Formula, Symmetry, System, Method, Remark, Cell volume per atom [A^3/atom], measured
intermetallic Sr2RhFeSn2, P-4m2, -, GGA-PBEsol, not the ground state, 25.3, -
PtAu3Cu2Al10, Amm2, -, PET-MAD-S 1.6 (machine-learned potential), -, 15.4, -
intermetallic Mg3Pd4Ga2, P-3m1, (0001) in-plane biaxial strain of +2.4%, MACE-MPA-0 (machine-learned potential), -, 16.4, -
Al5InP2As4, P3m1, uniaxial [1-100] strain of +2%, GGA-PBEsol, -, 23.1, -
CaGaNO, Pca21, -, HSE, -, 14.0, -
zirconium niobium chromium germanide (ZrNbCr2Ge2), P4mm, -, PET-OMat-S (machine-learned potential), -, 15.7, -
GeSi7, R-3m, (0001) in-plane biaxial strain of +0.8%, SevenNet-l3i5 (machine-learned potential), -, 23.6, -
strontium calcium ruthenium hydride (SrCaRuH6), F-43m, -, GGA-PBEsol, -, 11.0, -
intermetallic Fe7Au9, I4/mmm, -, r²SCAN, not the ground state, 15.6, -
intermetallic Fe2Co9Cu, P4/mmm, -, GGA-PBEsol, -, 10.6, -
Zn2SSe, Cmc21, -, PET-OMat-S (machine-learned potential), -, 21.9, -
Mg3BN3, P4/mmm, uniaxial [001] strain of +1%, PET-OMat-S (machine-learned potential), -, 11.0, unstrained Mg3BN3 (P63/mmc): volume 12.46 Å³/atom (diffraction)